## Sn6Ge5Si in P3m1, neutral Ge vacancy (site 2 of 5), 36-atom cell, from the pure elements
HSE06 hybrid DFT results
remark: doubtful: it includes the strain energy of another functional's geometry
formation energy: 0.64 eV

## NaMg2InSe4 in I-42m, (100)-oriented surface, 9.4 Å thick film
r2SCAN+D3(BJ) results
surface energy: 0.75 J/m²

## NiTa2O6 in P42/mnm, Ca substituting for Ta, 1 in 8
r2SCAN meta-GGA results
remark: doubtful
substitution energy: 5.98 eV

## ordered CaSe0.25Te0.75 in Cmmm, iodine substituting for selenium (ISe), 1 in every 4 substituted
SCAN+rVV10 results
remark: doubtful: it includes the strain energy of another functional's geometry
substitution energy: 1.48 eV

## Bi2InSe4Cl in C2/m
DFT (PBEsol) results
lattice constant a: 12.78 Å
lattice constant b: 4.040 Å
lattice constant c: 8.755 Å

## Ba2SrAg in Pnma
r2SCAN+rVV10 results
formation energy: -0.11 eV per atom

## AgZnPO4 in I-4
SevenNet-0 (machine-learned potential) results
remark: without LO-TO splitting
highest zone-center phonon frequency: 953 cm⁻¹

## Sc4ZrPd5 in P4/mmm, (110)-oriented surface, 6.8 Å thick film
HSE06 hybrid DFT results
remark: doubtful: it includes the strain energy of another functional's geometry
surface energy: 1.23 J/m²

## Hf8Sn in I4/mmm, (100) surface, 9.5 Å film
vdW-DF-C09 results
work function: 3.10 eV

## Na2ScSbS4 in P2/m
DFT (PBEsol) results
shear modulus (Hill average): 31.81 GPa
Young's modulus (Hill average): 78.94 GPa
Poisson's ratio (Hill average): 0.241
longitudinal speed of sound in a polycrystal: 5.266 km/s
transverse speed of sound in a polycrystal: 3.078 km/s
elastic Debye temperature: 367.9 K

## MnS2 in R-3m, two-dimensional crystal, 2L
HSE06 hybrid DFT results
ionization potential: 5.98 eV

## BaCu2In in R-3m, (11-20)-oriented surface, 6.7 Å thick film
r2SCAN meta-GGA results
surface energy: 0.82 J/m²

## HfGaAl in P4/nmm, (001)-oriented surface, 7.0 Å thick film
DFT (PBEsol) results
work function: 4.18 eV

## BaLaSi2 in Cmcm, (100)-oriented surface, 4.6 Å thick film
r2SCAN+rVV10 results
work function: 2.90 eV

## Ge6Si5C3 in Cm, neutral Si vacancy (site 5 of 5), 28-atom cell
r2SCAN meta-GGA results
density of states within about 0.4 eV of the Fermi level: 0.120 states/eV per atom

## Fe3CoSn4 in Im-3m
SevenNet-0 (machine-learned potential) results
remark: not the ground state
formation energy: 0.24 eV per atom

## Ca2RhNiGe2 in P-4m2, neutral Ca vacancy, 24-atom cell
r2SCAN meta-GGA results
density of states within about 0.4 eV of the Fermi level: 0.730 states/eV per atom

## PtCo3Al4 in Im-3m
rVV10 results
volume: 12.7 Å³ per atom

## CrPt3 in P63/mmc, (0001) surface, 6.7 Å film
r2SCAN meta-GGA results
work function: 5.30 eV

## ScZr2Au6 in C2/m
BEEF-vdW results
density of states within about 0.4 eV of the Fermi level: 0.483 states/eV per atom

## ordered GeS0.25Se0.75 in P2_1
rVV10 results
calculated widest gap near the Fermi level: 0.983 eV
calculated gap between filled and empty levels: 0.983 eV
lab value: GeS0.25Se0.75 (alloy, Pnma): band gap = 1.27 eV (nanostructure, diffuse reflectance)

## RhCu3Al6 in P3m1, (11-20)-oriented surface, 6.2 Å thick film
DFT (PBEsol) results
remark: doubtful
density of states within about 0.2 eV of the Fermi level: 0.364 states/eV per atom

## In2GaPSb2 in P3m1
r2SCAN meta-GGA results
formation energy: -0.24 eV per atom

## MgYAu2 in Fm-3m, In substituting for Mg, 1 in 8
MN15-L results
density of states within about 0.4 eV of the Fermi level: 0.536 states/eV per atom